Simulation summary

When L10 NiFe is calculated with r²SCAN, the ΔE_f is -0.10 eV/atom.
We ran r²SCAN on Co5Ti4Mg in No. 123 (remark: the magnetic order is undecided) and found that its net magnetization is 0.33 μ_B/atom.
When GaHf2C in No. 194 is calculated with r²SCAN, the density ρ is 11.24 g cm⁻³, the energy relative to competing phases is 20 meV atom⁻¹, the atomization energy per atom is 6.69 eV/atom and the DOS(E_F) is 0.25 per eV per atom.
We ran the RPA on parting layers (on PBEsol's orbitals, with r2SCAN+D4's spacing and relaxation) on AlGeSe3 in R-3 and found that its RPA interlayer binding energy is 15.9 meV/Å².
When BiRb3Se3 in No. 198 is calculated with HSE06, the theoretical lowest direct bandgap is 2.89 eV and the theoretical fundamental gap including spin–orbit effects is 2.54 eV.
We ran HSE06 on marcasite ruthenium diphosphide and found that its hole Fermi surface complexity factor (HSE06) is 4.3, its m_h* in the lightest direction (HSE06) is 0.26 m_e, its HSE06 hole effective mass along the heaviest direction is 0.37 m_e, its smallest HSE06-calculated vertical energy distance from the hole band to the next band near the VB edge is 0.00 eV, its assured p-type complexity factor at the HSE06 level is 1.5 and its assured hole density-of-states effective mass (HSE06) is 0.41 m_e.
We ran r2SCAN+rVV10 on Ti3CrTe8 in No. 166 and found that its maximum local moment m_max is 2.99 μ_B, its μ_0M_s is 0.00 T, its absolute spin polarisation at the Fermi level is 0.00 % and its FM stabilisation energy against the most favourable competing order is -6 meV per magnetic atom.
When Al3Fe3Mn2(1 1 4) in No. 71 is calculated with r²SCAN, the workfunction is 4.63 eV.
We ran r2SCAN+rVV10 on Cu2BaSb2 in No. 129 and found that its ΔE_f is -0.56 eV/atom.
We ran r²SCAN on B in an interstitial position (B_i) in Ni3CoSi4 in No. 11 and found that its E_b of one added B atom is -1.38 eV, its partial atomic volume of a single added B atom is 4.7 Å^3 and its change in the cell's net magnetic moment due to a single boron interstitial is 0.00 μ_B.
When Sr3Pd4P4 in Immm is calculated with r²SCAN, the net magnetization is 0.00 μ_B/atom.
We ran r2SCAN, against HSE06's band edges on H in an interstitial position (H_i) in cadmium telluride and found that its E_C − E_D is 0.28 eV, its deepest defect transition level, from the nearer of the VBM and CBM is 0.28 eV, its acceptor ionization energy ΔE_A from the valence band edge is 1.24 eV and its formation energy of H_i⁺ at the VBM is 0.99 eV.
We ran r2SCAN+rVV10 on BiIn4Se3 in I4/mmm and found that its proportion of the equilibrium crystal habit covered by {001} faces is 9.7 %.
When wolframite-type MgWO4 in P2/c is calculated with r2SCAN+U, the average linear thermal expansivity at T = 300 K from a full QHA calculation with r2SCAN+U is 7.8 ×10⁻⁶ K⁻¹ and the fraction of the positive contribution to thermal expansion canceled by modes with negative Grüneisen parameters at 300 K (r2SCAN+U) is 0.00 %. When it is measured, the linear thermal expansion coefficient is 8.26 10⁻⁶/K (along b, 303 to 873 K, high-temperature powder XRD).
When Pb2Cu2Ca3As4 in No. 164 is calculated with r²SCAN, the average volume per atom is 24.4 Å³/atom.
We ran r²SCAN on cesium telluride in No. 62 and found that its average volume per atom is 53.2 Å³/atom.
When AsSe2 in C2/m is calculated with r2SCAN+D4, the incompressibility is 30 GPa.
When NiNbAs in No. 62 is calculated with PBEsol, the incompressibility is 211 GPa.
When ReLa4Si5O18 in No. 1 is calculated with r²SCAN, the ΔE_f is -3.10 eV/atom.
When Ga4SnO8 in C2/m (face: (2 0 -1), atoms: as cut) is calculated with a search for surface states (r2SCAN), the theoretical portion of the bandgap spanned by surface states is 1.85 eV, the theoretical extent of occupied surface states into the band gap is 1.83 eV and the theoretical extent of unoccupied surface states into the band gap is 0.02 eV.
We ran r²SCAN on Ga11ZnCo4(1 1 1) in No. 10 (remark: on the CoGa2 side of (111), next to Co) and found that its ΔE‡_diss(H2*, r²SCAN) is 0.08 eV, its energy of dissociatively adsorbed H2 with adjacent fragments, using the r²SCAN functional is -0.85 eV and its E_TS for H2 dissociation in r2SCAN is -0.80 eV.
We ran r²SCAN on the (010) surface of Ni3Si2 in Cmcm (no spin) and found that its surface energy per unit area is 2.13 J/m2.
We ran r2SCAN+rVV10 on AgHC2O2 in No. 14 and found that its density ρ is 4.31 g cm⁻³, its energy relative to competing phases is 246 meV atom⁻¹ and its atomization energy per atom is 4.98 eV/atom.
When stannite-type HgCu2GeTe4 is calculated with r2SCAN+rVV10, the theoretical bandgap is 0.00 eV.
We ran the study of a defect (r2SCAN+rVV10, against HSE06's band edges) on P incorporated on the O sublattice (PO) in tin monoxide in No. 31 and found that its formation energy of the defect with the Fermi level at mid-gap, under growth conditions that favour it is 2.69 eV.
We ran HSE06 on Hf4LaN6 in No. 63 and found that its theoretical bandgap is 0.00 eV.
We ran r2SCAN+rVV10 on ordered Cd0.75Zn0.25Se in No. 215 and found that its incompressibility is 57 GPa.
When sulvanite-type copper tantalum telluride is calculated with r2SCAN+rVV10, the average volume per atom is 25.7 Å³/atom.
We ran r²SCAN on PtCa2N2 in No. 139 and found that its G-modulus is 56 GPa and its elastic modulus is 140 GPa.
When the (11-20) surface of HfTiAl in P63/mmc is calculated with RPBE, the E_ad of Cl using RPBE is -2.37 eV.
When C4N4Te in No. 19 is calculated with the study of doping limits (r2SCAN+rVV10, against HSE06's band edges), the E_CBM − E_pin for n-type doping is -0.35 eV.
When trinickel boride in No. 62 is calculated with r²SCAN, the ΔE_f is -0.24 eV/atom. In the lab, it shows a formation enthalpy of -88.9 kJ/mol (orthorhombic, 298 K).